Simulation summary

NbTaLi2O6 in R3, neutral Ta-on-Nb antisite, periodic cell with 40 atoms
functional: DFT (PBEsol)
mean radial displacement of the defect's first coordination shell (positive outward): 0.001 angstrom
maximum atomic displacement in the host lattice: 0.035 angstrom

Ga4Sb3Bi in P-4m2
functional: DFT (PBE)
unit-cell edge length a: 4.444 angstrom
lattice constant c: 12.50 angstrom

NbZrO4 in P-4m2, substitutional P on the O site (next to 2 Nb), 1 out of 16
functional: DFT (PBE)
ΔE_sub: 4.87 eV

cubic ReO3, neutral Re vacancy, periodic cell with 32 atoms
functional: MS2
density of states N(E) averaged over approximately E_F ± 0.4 eV: 0.386 states/eV per atom

CuNiCo in I4mm, (100) surface plane, 3.7 Å thin film
functional: DFT (PBE)
remark: doubtful: it includes the strain energy of another functional's geometry
specific surface energy: 2.44 J m⁻²

InSbSTe2 in R3m, free-standing 2D crystal, 2 ML
functional: HSE06@PBE
remark: doubtful
CBM depth below vacuum: 5.14 eV

AlSb in F-43m, (110) surface, 10.9 Å film
functional: HSE06 hybrid DFT
CBM depth below vacuum: 4.17 eV
experiment: electron affinity 3.6 eV ((110) face, photoelectric threshold minus the band gap)

Ge2STe in Cm
functional: HSE06 hybrid DFT
calculated direct band gap: 1.061 eV

CrSiTe3 in R-3, free-standing 2D crystal, 1-layer
functional: rVV10
maximum site-projected spin moment: 3.002 μ_B

TiAg3 in Imm2
functional: PET-MAD-S 1.6 (machine-learned potential)
E_form: 0.15 eV atom⁻¹

A-type Y2O3 in P-3m1
functional: vdW-DF-C09
hole conductivity effective mass (directional harmonic mean): 0.870 mₑ

Pt3InAgO8 in R3m, neutral O vacancy (site 2 of 4), periodic cell with 26 atoms
functional: DFT (PBEsol)
mean radial displacement of the defect's first coordination shell (positive outward): -0.060 angstrom
maximum atomic displacement in the host lattice: 0.064 angstrom